Q: What does HSE06 give for NNbO2Sr (space group No. 99)?
A: The computed smallest valence-to-conduction band separation at the same k-point is 3.34 eV and the computed fundamental gap including spin–orbit effects is 2.97 eV.
Experimentally, NNbO2Sr (alloy, I4/mcm) has a band gap of 1.9 eV (optical absorption edge). Experimentally, NNbO2Sr (perovskite, I4/mcm) has a band gap of 1.8 eV (powder, UV-vis diffuse reflectance spectroscopy).

Q: What does r2SCAN give for Ir5Zr3 (space group No. 65)?
A: The average Bader volume of Zr is 11.7 Å^3 and the average Bader volume of Ir is 19.6 Å^3.

Q: What does r2SCAN give for C4Nb6Ni (space group No. 63)?
A: The interband contribution to ε2 at 3 eV is 17 and the interband contribution to ε2 at 5 eV is 12.

Q: What does HSE06 give for CsRbGeO2S (space group C2/m)?
A: The computed smallest valence-to-conduction band separation at the same k-point is 4.30 eV and the computed fundamental gap including spin–orbit effects is 4.10 eV.